Task: estimate the r²SCAN+D3 result for zinc-blende GaP [F-43m].
Answer: elastic stiffness coefficient c33 145 GPa, elastic stiffness coefficient c44 74.5 GPa and elastic stiffness coefficient c66 74.5 GPa
As measured, GaP (F-43m) has a C44 of 70.5 GPa (cubic, single crystal).

Q: What does r2SCAN meta-GGA give for body-centered cubic K?
A: The elastic stiffness coefficient c33 is 4.0 GPa, the elastic stiffness coefficient c44 is 2.6 GPa and the elastic stiffness coefficient c66 is 2.6 GPa.
As measured, it has a C44 of 1.9 GPa (300 K).

Task: estimate the r²SCAN+rVV10 result for rock salt HfC [#225].
Answer: elastic stiffness coefficient c33 534 GPa, elastic stiffness coefficient c44 189 GPa and elastic stiffness coefficient c66 189 GPa
Measurements on it find a C44 of 180 GPa.

Q: What does HSE06 hybrid DFT give for Be3 Mn4 O12 S1 Si3 [#218]?
A: The elastic stiffness coefficient c33 is 175 GPa, the elastic stiffness coefficient c44 is 56.4 GPa and the elastic stiffness coefficient c66 is 56.4 GPa.

Task: estimate the rVV10 result for C4 Hg1 K2 N4 [#227].
Answer: elastic stiffness coefficient c33 23.0 GPa, elastic stiffness coefficient c44 1.2 GPa and elastic stiffness coefficient c66 1.2 GPa

Task: estimate the DFT (PBEsol) result for fcc Rh.
Answer: elastic stiffness coefficient c33 470 GPa, elastic stiffness coefficient c44 211 GPa and elastic stiffness coefficient c66 211 GPa
Measurements on it find a C44 of 184 GPa (single crystal).

Task: estimate the r2SCAN meta-GGA result for cubic Mg₂Sn.
Answer: elastic stiffness coefficient c33 89.4 GPa, elastic stiffness coefficient c44 40.3 GPa and elastic stiffness coefficient c66 40.3 GPa
Experiment gives Mg2Sn (Fm-3m) a C44 of 36.6 GPa (300 K).

Q: What does optB88-vdW give for Si2ON2 [Cmc21]?
A: The elastic stiffness coefficient c33 is 318 GPa, the elastic stiffness coefficient c44 is 135 GPa and the elastic stiffness coefficient c66 is 71.8 GPa.